DFT results

Task: estimate the DFT-LDA result for SiC [P63/mmc] (+1% uniaxial strain along [11-20]).
Answer: electronic density of states near the Fermi level (within about 0.2 eV) 0.114 states/eV per atom, elastic strain energy 1.441 meV/atom and σ_uniaxial (tensile > 0) 5.517 GPa

Q: What does rigid-ion Morse (force field) give for Ba₂O₆TiZr [P4/mmm] (biaxial ε∥ = -3%, (001) plane)?
A: The V/N is 13.3 A^3/atom.

Task: estimate the DFT (PBE) result for VZn₃ [Pm3̄m] (biaxial ε∥ = -1.5%, (001) plane).
Answer: electronic density of states near the Fermi level (within about 0.2 eV) 0.495 states/eV per atom, average vF 3.576 10⁵ m/s, elastic strain energy 3.670 meV/atom and average in-plane stress (tensile positive) -3.014 GPa

Q: What does PET-OMat-S (machine-learned potential) give for LiNbS₃ [R3̄] (+1.5% uniaxial strain parallel to [11̄00])?
A: The V/N is 20.2 A^3/atom.

Q: What does GFN1-xTB (tight binding) give for InGaN2 [P3m1]?
A: The V/N is 15.0 A^3/atom.

Task: estimate the DFT-LDA result for S₇SeVW₃ [P3m1] (remark: doubtful: it includes the strain energy of another functional's geometry).
Answer: ΔEf -1.04 eV per atom

Q: What does DFT (PBEsol) give for half-Heusler HoNiSb?
A: The unit-cell edge length a is 6.265 Å, the D_calc is 9.327 g/cm3 and the average nearest-neighbour interatomic distance is 2.713 Å.
In experiments on it, a = 6.262 Å (powder).

Q: What does HSE06@PBE give for BN₂Sb [R3]?
A: The theoretical VBM–CBM gap is 3.46 eV.

Task: estimate the r2SCAN meta-GGA result for ScInN2 [R-3m] (+1.5% uniaxial strain along [0001]) (remark: without LO-TO splitting).
Answer: highest Γ-point phonon frequency 593 cm⁻¹

Task: estimate the DFT (PBE) result for WC-type niobium nitride (biaxial ε∥ = -1.6%, (0001) plane) (remark: without LO-TO splitting).
Answer: highest Γ-point phonon frequency 537 cm⁻¹

Task: estimate the SevenNet-l3i5 (machine-learned potential) result for CaSnF4 [R-3m].
Answer: V/N 15.5 A^3/atom

Q: What does PBEsol0 give for In₄SSe₂Te [P3m1]?
A: The theoretical VBM–CBM gap is 1.52 eV.

Q: What does PBE+rVV10L give for a sheet of NbWS4?
A: The vacuum work function is 5.92 eV.

Q: What does AM05 give for NiSi₄Ti₃ [Pm] (biaxial ε∥ = +1.5%, (001) plane)?
A: The electronic density of states near the Fermi level (within about 0.2 eV) is 0.493 states/eV per atom.

Q: What does PBE+D3(BJ) give for ordered In₀.₂₅Ga₀.₇₅Sb [R3m]?
A: The V/N is 30.4 A^3/atom.

Task: estimate the DFT (PBE) result for Cd₃Co₂P₆Sm₄ [Cmcm].
Answer: ΔEf -0.74 eV per atom